When SrCa₃Zn(010) in Cm, No. 8 (6.2 Å film) is calculated with MACE-MPA-0 (machine-learned potential), the surface energy γ is 0.4 J/m2.

When Mg₄TiSiO₈ in C2/m, No. 12 is calculated with DFT-HSE06, the calculated largest spacing between adjacent energy levels near the Fermi level is 4.505 eV and the calculated electronic gap between occupied and empty levels is 4.505 eV.

When the (110) surface of Pt5Al in P4/mmm (3.9 Å film) is calculated with mBEEF (remark: doubtful: it includes the strain energy of another functional's geometry), the surface energy γ is 2.0 J/m2.

We ran DFT-HSE06 on the (110) surface of Cd2ZnSSe2 in Cmc21 (18.6 Å film) and found that its calculated E_gap is 1.7 eV.

When MnPt₅P in P4/mmm, No. 123 is calculated with HISS, the magnetic moment per atom is 0.7 μ_B/atom. Measurements on it find a saturation moment per atom of 0.6414 μB (layered tetragonal, single crystal, in a saturating field, 2 K, magnetisation).

We ran WC on Pd substituting for Au in FeAuSb4 in P21/c (1 in 4) and found that its mean density of states in a window of roughly ±0.4 eV centred on EF is 0.574 states/eV per atom.

When In at the Ga position (site 1 of 4) in La₂AgGa₁₀ in C2/m, No. 12 (1 in 40) is calculated with WC, the mean density of states in a window of roughly ±0.4 eV centred on EF is 0.312 states/eV per atom.

When a neutral Ni-site vacancy in La₂Ni₂Sn in P4/mbm, No. 127 (30-atom cell, from the pure elements) is calculated with MS-B86bl (remark: doubtful: it includes the strain energy of another functional's geometry), the E_form is 0.3 eV.

When Y₂Rh₃Ge in R-3m, No. 166 is calculated with DFT-r2SCAN, the lattice parameter a is 5.571 Å and the unit-cell parameter c is 11.82 Å. Experimentally, Y2Rh3Ge (R-3m) has a = 5.552, c = 11.82 Å (X-ray diffraction).

We ran TM on Ti6Pt7Al16 in Fm-3m and found that its formation energy is -0.8 eV/atom.

When La₂PdAl₆(10-10) in P-3m1, No. 164 (10.5 Å film) is calculated with r2SCAN+SOC, the mean density of states in a window of roughly ±0.2 eV centred on EF is 0.436 states/eV per atom.

We ran EAM (force field) on Fe₅AgPt₃Ni in Pmm2, No. 25 and found that its Debye temperature (elastic) is 266.0 K.

When a neutral Ta-on-Ni antisite in TaCo2Ni in P4/mmm (32-atom cell, from the pure elements) is calculated with SevenNet-0 (machine-learned potential), the E_form is 0.4 eV.

When InGa5Sb6 in P3m1 is calculated with vdW-DF2, the calculated electronic gap between occupied and empty levels is 0.119 eV.

We ran vdW-DF-cx on neutral O in an interstitial position in La₂AgSi₃ in P-6m2, No. 187 (24-atom cell) and found that its mean density of states in a window of roughly ±0.4 eV centred on EF is 0.506 states/eV per atom.

We ran DFT-PBEsol on a thin (001)-oriented layer of Ni₃GeSi₂ (about 8 Å thick ({101} on the underlying tetragonal axes), with Pd for the outermost Ni) and found that its mean nearest-neighbour distance is 2.332 Å, its thickness d from the bottommost to the topmost atom is 7.168 Å and its shortest interatomic distance between a substituted site and the remainder of the film is 2.329 Å.